DFT results

With DFT (PBEsol), we obtain for B7P2Bi3Sb2 (space group R3m) (at 2.5 GPa) (remark: without LO-TO splitting) a highest Γ-point phonon frequency of 763 cm⁻¹.
Calculations on chalcopyrite ZnGeN2 with DFT (PBEsol) (remark: without LO-TO splitting) yield a highest Γ-point phonon frequency of 746 cm⁻¹. Experiment gives ZnGeN2 (Pna21) a highest zone-centre phonon of 785.9 cm⁻¹ (single crystal, polarized micro-Raman).